When ZnZrO3 (Pnma) is calculated with DFT (LDA), the mean electron mass is 0.42 m_e.
When Pt6SnPb5 (R32) ((0001)-plane biaxial strain: -0.75%) is calculated with r2SCAN+SOC, the density of states within about 0.4 eV of the Fermi level is 0.430 states/eV per atom, the energy relative to the unstrained cell is 1.602 meV/atom and the mean in-plane stress, positive in tension is -1.539 GPa.
When Au4CuSi (Cmmm) is calculated with optB86b-vdW, the density of states within about 0.2 eV of the Fermi level is 0.307 states/eV per atom.
When Al5As2Sb3 (R-3m) ((11-20)-plane biaxial strain: -3%) is calculated with DFT-PBEsol (remark: doubtful), the energy relative to the unstrained cell is 13.63 meV/atom.
We ran hybrid DFT (HSE06) on Pb3CdS4 (C2/m) and found that its energy of formation is -0.58 eV/atom.
We ran PET-OMAD-S (machine-learned potential) on Al4N3P (Pm) and found that its elastic Debye temperature is 706.9 K.
When Al3GaP2As2 (Amm2) (+1.6% [100] uniaxial strain, lateral dimensions fixed) is calculated with DFT-PBEsol (remark: doubtful), the mean electronic relative permittivity is 9.719 and the long-wavelength refractive index (mean over directions) is 3.118.
When Hg3NBr3 (Pm) is calculated with AM05, the energy of formation is -0.21 eV/atom.
When InVO4 (Cmcm) (-0.8% axial strain in the [100] direction) is calculated with DFT (r2SCAN), the lattice constant a is 5.699 Å, the lattice constant b is 8.558 Å, the lattice constant c is 6.665 Å, the density is 4.695 g/cm³, the mean distance to the nearest neighbour is 1.775 Å and the shortest distance from V to its first shell of neighbours is 1.659 Å. When InVO4 (Cmcm) is measured, a = 5.765, b = 8.542, c = 6.592 Å (diffraction, on the paper's own axes). When unstrained InVO4 (phase not stated) is measured, the density is 4.61 g/cm³ (crystalline phase).
When TiV4W (F-43m) is calculated with hybrid DFT (HSE06), the computed band gap is 0.00 eV.
We ran DFT-PBEsol on LiAgS (F-43m) (remark: doubtful: the cell is unstable against strain in DFT) and found that its elastic constant C11 is 57.46 GPa, its elastic constant C12 is 67.37 GPa and its elastic constant C44 is 3.95 GPa.
We ran r2SCAN+D3(BJ) on In2Te5 (C2/m) (+2.25% axial strain in the [010] direction) and found that its lattice constant a is 13.58 Å, its lattice constant b is 4.429 Å, its lattice constant c is 9.851 Å, its density is 5.875 g/cm³, its mean distance to the nearest neighbour is 2.821 Å and its shortest distance from Te to its first shell of neighbours is 2.743 Å.
When CaMgPH (R-3m) ((11-20)-plane biaxial strain: -1%) is calculated with hybrid DFT (HSE06), the volume is 18.3 Å³/atom.
We ran DFT-PBEsol on Sr2AgZn (Fm-3m) and found that its density of states within about 0.2 eV of the Fermi level is 0.806 states/eV per atom, its mean Fermi velocity is 5.211 10⁵ m/s, its shear modulus (Hill average) is 17.43 GPa, its Young's modulus (Hill average) is 44.07 GPa, its elastic constant C11 is 49.40 GPa and its elastic constant C12 is 21.92 GPa.
When WMoPt2 (Pmm2) is calculated with PET-OMAD-S (machine-learned potential), the volume is 15.0 Å³/atom.
We ran AM05 on CsLiSO4 (F-43m) and found that its static permittivity is 6.2.
When TlCl2Br (Cm) is calculated with HSE06+D3, the computed band gap is 2.99 eV.
We ran hybrid DFT (HSE06) on RbBeSb (P-6m2) and found that its computed band gap is 1.32 eV.
We ran DFT-PBEsol on Zn2SeTe (P-4m2) (+1.5% [001] uniaxial strain, lateral dimensions fixed) and found that its energy relative to the unstrained cell is 0.756 meV/atom and its uniaxial stress, positive in tension is 1.163 GPa.
When Ba4Cu (Pm-3m) is calculated with SevenNet-0 (machine-learned potential), the energy of formation is 0.04 eV/atom.
When KBa2O6At (R-3) is calculated with DFT (r2SCAN), the volume is 17.4 Å³/atom.
We ran PET-OMat-S (machine-learned potential) on ZnSnBi2 (I-42d) and found that its lowest optical phonon at the zone centre (negative if imaginary) is 33.65 cm⁻¹.
We ran DFT (r2SCAN) on HgGe2ZnTe4 (C2/m) and found that its density of states within about 0.2 eV of the Fermi level is 0.368 states/eV per atom.
When LaY2In (P4/mmm) is calculated with DFT-PBEsol, the resistivity times mean free path, ρλ (mean over directions) is 14.91 10⁻¹⁶ Ω m², the resistivity times mean free path, ρλ (in the basal plane) is 13.81 10⁻¹⁶ Ω m², the resistivity times mean free path, ρλ (along c) is 17.74 10⁻¹⁶ Ω m², the Poisson's ratio (Hill average) is 0.228, the longitudinal speed of sound in a polycrystal is 3.579 km/s and the transverse speed of sound in a polycrystal is 2.125 km/s.